DFT results

Compound	Space group	Case	Functional	Remark	Result	observed
Pd₆Cu₂B	Fm3̄m	under biaxial strain of +2% in the (001) plane	DFT (r2SCAN)	-	calculated band gap 0.0 eV	-
Bi₂InS₄I	C2/m	under biaxial strain of -3% in the (001) plane	PET-MAD-S 1.6 (machine-learned potential)	-	strain energy 12.71 meV atom⁻¹; average in-plane stress (σxx + σyy)/2 (tensile > 0) -2.580 GPa	-
Pb₂MoWO₈	I4̄	-	RPA@r²SCAN	-	enthalpy of formation -1.9 eV atom⁻¹	-
UAu4Al	F-43m	-	MACE-MPA-0 (machine-learned potential)	-	Voigt–Reuss–Hill shear modulus 16.33 GPa; VRH-averaged elastic modulus E 46.55 GPa; C11 120.2 GPa; C12 96.28 GPa; C44 20.08 GPa; Hill-averaged Poisson ratio 0.426	-
Na2LiWO3Br3	R3	-	DFT (r2SCAN)	-	calculated minimum direct band gap 3.109 eV	-
BaAu₂P₄	Fddd	6 GPa	PBEsol+D3(BJ)	-	calculated band gap 0.2 eV	-
Mo₂S₂SeTe	-	2D form, biaxially strained in plane by +0.8%	r²SCAN+rVV10	-	CBM effective mass 0.51 m_0	-
GdAu₂Pb	Fm3̄m	-	DFT (r2SCAN)	without LO-TO splitting	top zone-centre optical mode 100 1/cm	-
C₆Al₂Cl₁₀N₂S₄	P1̄	1 GPa	r²SCAN+D4	-	V/N 21 A^3/atom	C6Al2Cl10N2S4 (P-1) at ambient pressure: volume 22.63 Å³/atom (293 K, diffraction)
TiNbZn₄	F4̄3m	-	DFT (r2SCAN)	-	average DOS within approximately ±0.2 eV of the Fermi level 1.012 states/eV per atom	-
WMo₃S₂Se₆	P3m1	-	hybrid DFT (HSE06)	-	calculated band gap 1.2 eV	-
SiPd₂	I4/mmm	shear strain of +1.12% between the [100] and [001] directions	DFT (LDA)	-	average DOS within approximately ±0.2 eV of the Fermi level 0.361 states/eV per atom	-
EuCuSF	P4/nmm	ε = +2% along [001], all other strain components zero	TASK	-	net magnetization 1.8 Bohr magnetons per atom	-
BaAuAl	Pnma	-	MACE-MPA-0 (machine-learned potential)	-	V/N 30 A^3/atom	-
LaCoGe	P4/nmm	under biaxial strain of -0.75% in the (001) plane	DFT (r2SCAN)	doubtful: it relaxed to a cell whose proportions differ from the given one's by over 8%	V/N 21 A^3/atom	unstrained LaCoGe (P4/nmm): volume 20.60 Å³/atom (diffraction)
LaAuS₂	Pnnm	-	hybrid DFT (HSE06)	-	enthalpy of formation -1.6 eV atom⁻¹	-
RhAlCu₂	Pmm2	-	DFT (r2SCAN)	-	calculated density 8.311 g/cm³; mean NN distance 2.521 Å; length of lattice vector a 2.729 Å; b-axis lattice constant 8.215 Å; c lattice constant 4.580 Å; average of the 12 shortest interatomic distances from the Al site 2.635 Å	-
Fe₇Al	Fm3̄m	-	optB86b-vdW	-	V/N 12 A^3/atom	-
Rb₂SiSb₂	Ibam	-	hybrid DFT (HSE06)	-	calculated minimum direct band gap 1.434 eV; Voigt–Reuss–Hill shear modulus 8.11 GPa; VRH-averaged elastic modulus E 20.86 GPa; Hill-averaged Poisson ratio 0.286; longitudinal sound velocity vl (polycrystalline) 2.700 km/s; aggregate shear-wave velocity VS 1.478 km/s	-
CsBiS₂	R3m	-	DFT (LDA)	-	θD from elastic constants 216.2 K	-
AuBiOSe	P4/nmm	constrained to the AgBiOSe lattice	r²SCAN+rVV10	doubtful: the gap is so narrow that the bands may be crossed or inverted	calculated band gap 0.1 eV	-
Pt₅ZnAl₂	Cmmm	-	DFT (r2SCAN)	-	V/N 14 A^3/atom	-
MnNi₂As	P4/mmm	-	DFT (r2SCAN)	-	V/N 12 A^3/atom	-
UGeTe	I4/mmm	-	hybrid DFT (HSE06)	-	average DOS within approximately ±0.2 eV of the Fermi level 0.160 states/eV per atom; spin polarization near the Fermi level 47.47 %; largest local spin magnetic moment μ_spin 1.970 Bohr magnetons	ordered moment 1.5 μB (UGeTe type, for U)